{"compound": "CsLi2Sb", "space_group": "Fm-3m, cubic", "method": "r2SCAN+rVV10", "density [g/cm^3]": 4.00, "E_hull (compound itself excluded from the hull) [meV per atom]": 245, "atomisation energy per atom [eV atom⁻¹]": 2.16}
{"compound": "AgAl5S8", "space_group": "F-43m", "method": "AFQMC on the volume (with the RPA's size correction)", "B0 (AFQMC) [GPa]": 93.8, "AFQMC atomic volume [A^3/atom]": 18.35, "AFQMC volume correction [%]": -0.9}
{"compound": "Ba2YTaO6 (barium yttrium tantalate)", "space_group": "I4/m, tetragonal", "method": "r2SCANh", "calculated minimum direct band gap [eV]": 4.94, "calculated SOC-corrected band gap [eV]": 4.87, "density [g/cm^3]": 7.09, "measured": "Ba2YTaO6 (Fm-3m): band gap 4.6 eV (powder, diffuse reflectance)"}
{"compound": "CrNiAs2", "space_group": "P-3m1, trigonal", "method": "r²SCAN", "magnetization M [μ_B/atom]": 0.00}
{"compound": "AgCu3Se3", "space_group": "R-3, rhombohedral", "method": "r²SCAN", "magnetization M [μ_B/atom]": 0.00}
{"compound": "BaZn(CO3)2", "space_group": "R3, rhombohedral", "system": "(10-14) slab", "method": "r2SCAN+rVV10", "surface energy per unit area [J m-2]": 0.54}
{"compound": "NaMgVO4", "space_group": "Cmcm, orthorhombic", "method": "r²SCAN", "volume per atom [A^3/atom]": 11.9}
{"compound": "zinc-blende BeSe", "space_group": "F-43m", "method": "r²SCAN", "shear modulus G [GPa]": 57, "Young's modulus of elasticity [GPa]": 138}
{"compound": "Ba2CoNi4Ge4", "space_group": "C2/m, monoclinic", "method": "r²SCAN", "remark": "not an altermagnet", "degree of spin polarisation of a current flowing in the best direction [%]": 0.00, "largest altermagnetic band splitting [eV]": 0.00, "avg. altermagnetic splitting ΔE_avg [eV]": 0.000}
{"compound": "Ni7Ge4", "space_group": "Imm2, orthorhombic", "system": "(0 2 1) slab, no spin", "method": "r²SCAN", "surface energy per unit area [J m-2]": 1.60}
{"compound": "BaSiP2", "space_group": "I-42d, tetragonal", "method": "HSE06", "formation enthalpy [eV atom⁻¹]": -0.79}
{"compound": "ZnSnF6", "space_group": "R-3", "method": "the RPA on formation and cohesion (on r2SCAN's orbitals)", "RPA atomization energy per atom [eV atom⁻¹]": 3.71}
{"compound": "Mn11Pd21", "space_group": "P4/mmm", "system": "(001) surface", "method": "r²SCAN", "surface energy per unit area [J m-2]": 1.70}
{"compound": "MoNi4As2", "space_group": "P42/mnm, tetragonal", "system": "(1 0 1) slab, no spin", "method": "r²SCAN", "remark": "perhaps lowered by a distortion", "surface energy per unit area [J m-2]": 1.23}
{"compound": "ZrTi2O6", "space_group": "P1, triclinic", "method": "r2SCAN+U", "magnetization M [μ_B/atom]": 0.00}
{"compound": "AcB6", "space_group": "Pm-3m, cubic", "method": "r²SCAN", "volume per atom [A^3/atom]": 10.6}
{"compound": "Fe3Au", "space_group": "P4/mmm, tetragonal", "method": "r²SCAN", "magnetization M [μ_B/atom]": 2.19}
{"compound": "BaMn2O3", "space_group": "Immm, orthorhombic", "method": "r²SCAN", "formation enthalpy [eV atom⁻¹]": -2.25}
{"compound": "PdP2 (palladium diphosphide)", "space_group": "C2/c, monoclinic", "method": "AMSET (on r2SCAN's bands)", "electron mobility (μe) of the cell's absorber [cm²/(V s)]": 2656.1, "hole mobility μp in the solar cell [cm²/(V s)]": 249.2}
{"compound": "Ca4YSe5", "space_group": "I4/mmm, tetragonal", "method": "r²SCAN", "magnetization M [μ_B/atom]": 0.00}
{"compound": "Ag2HgGeSe3S", "space_group": "Pmn21, orthorhombic", "method": "r2SCAN+rVV10", "calculated minimum direct band gap [eV]": 0.21}
{"compound": "Mg2FeO4", "space_group": "Cmmm", "method": "DFT (HSE06)", "HSE06 starting-point band gap for G0W0 [eV]": 3.08}
{"compound": "CuVAs2S6", "space_group": "P1, triclinic", "method": "r2SCAN+rVV10", "density [g/cm^3]": 3.73, "E_hull (compound itself excluded from the hull) [meV per atom]": 149, "atomisation energy per atom [eV atom⁻¹]": 3.70}
{"compound": "YScO3", "space_group": "Pnma", "method": "r²SCAN", "incompressibility [GPa]": 178}
{"compound": "SmCuP2", "space_group": "I4/mmm, tetragonal", "method": "r²SCAN", "density [g/cm^3]": 6.51, "E_hull (compound itself excluded from the hull) [meV per atom]": 37, "total DOS at the Fermi energy [per eV per atom]": 0.19}
{"compound": "HfPdAl", "space_group": "Amm2, orthorhombic", "system": "(3 1 1) slab", "method": "r²SCAN", "surface energy per unit area [J m-2]": 1.96}
{"compound": "Nb2C (diniobium carbide)", "space_group": "Pbcn, orthorhombic", "method": "r²SCAN", "formation enthalpy [eV atom⁻¹]": -0.57, "measured": "Nb2C (phase not stated): formation enthalpy -45.4 kcal/mol, or -0.656 eV/atom (298 K)"}
{"compound": "Y3Ni6Ge2", "space_group": "Im-3m, cubic", "method": "r²SCAN", "density [g/cm^3]": 7.42, "E_hull (compound itself excluded from the hull) [meV per atom]": 36, "atomisation energy per atom [eV atom⁻¹]": 4.93, "total DOS at the Fermi energy [per eV per atom]": 0.30}
{"compound": "NaHoCl4", "space_group": "P2/c", "method": "HSE06", "remark": "4f levels left out", "calculated electronic band gap [eV]": 6.19}
{"compound": "Co3(AsO4)2·8H2O", "space_group": "C2/m, monoclinic", "method": "r2SCAN+U+rVV10", "remark": "the magnetic order is undecided", "magnetization M [μ_B/atom]": 0.08}
{"compound": "LiPtBi", "space_group": "F-43m, cubic", "method": "r²SCAN", "magnetization M [μ_B/atom]": 0.00}
{"compound": "Ru4Ir5", "space_group": "R-3m, rhombohedral", "method": "r²SCAN", "incompressibility [GPa]": 362}